First-principles data

rhombohedral BaBiO₃; DFT-HSE06; computed widest gap near the Fermi level 1.007 eV; computed gap between filled and empty levels 1.007 eV
Zn₃S₂Te (space group Imm2), neutral point defect Vac_Te, cell size N_atoms = 30; DD-r²SCANH; computed widest gap near the Fermi level 2.948 eV; computed gap between filled and empty levels 2.948 eV
monoclinic InVO4 (space group C2/m), Ga substituting for In (site 2 of 2), 1 in 4; DD-r²SCANH; computed widest gap near the Fermi level 5.789 eV; computed gap between filled and empty levels 5.789 eV
InAlN2 (space group Pmn21), neutral N interstitial, 32-atom cell; DSH; computed widest gap near the Fermi level 1.851 eV; computed gap between filled and empty levels 1.851 eV; net spin moment of the cell 1 μB; largest spin moment on one atom 0.469 μB [experiment: Al0.5In0.5N (alloy, wurtzite, P63mc): optical gap = 2.56 eV (film, sputtered on sapphire, degenerate n-type 10^20-10^21 cm-3, Burstein-Moss shifted)]
Sc4In3AlN8 (space group Pmm2); DFT-HSE06; computed widest gap near the Fermi level 1.417 eV; computed gap between filled and empty levels 1.417 eV
HgTe (space group P3₂21); HISS; computed widest gap near the Fermi level 1.575 eV; computed gap between filled and empty levels 1.575 eV [experiment: HgTe (F-43m): band gap = 0 eV (a semimetal, at an unstated temperature)]
Na2LiRhH6 (space group Fm-3m); GAM; computed widest gap near the Fermi level 2.850 eV; computed gap between filled and empty levels 2.850 eV
WMoS₂Te₂ (space group Pm); DFT-HSE06; computed widest gap near the Fermi level 1.021 eV; computed gap between filled and empty levels 1.021 eV
Ga₇P₃As₃Sb (space group Imm2), point defect Si_As (site 2 of 3), site fraction 1/6; DFT-HSE06; computed widest gap near the Fermi level 1.103 eV; computed gap between filled and empty levels 0.000 eV
SrMnCr₂O₈ (space group P3̄); r²SCAN-L (remark: not the ground state); computed widest gap near the Fermi level 0.866 eV; computed gap between filled and empty levels 0.866 eV
Sc4Al3N7 (space group C2/m), Zn substituting for Al (site 1 of 2), 1 in 9; DFT-HSE06; computed widest gap near the Fermi level 1.893 eV; computed gap between filled and empty levels 0.000 eV
Ga4P3As (space group Pm); DFT-HSE06; computed widest gap near the Fermi level 2.131 eV; computed gap between filled and empty levels 2.131 eV [experiment: GaP0.75As0.25 (alloy, F-43m): band gap = 2.12 eV (300 K, indirect, single-crystal epitaxial film, optical measurement)]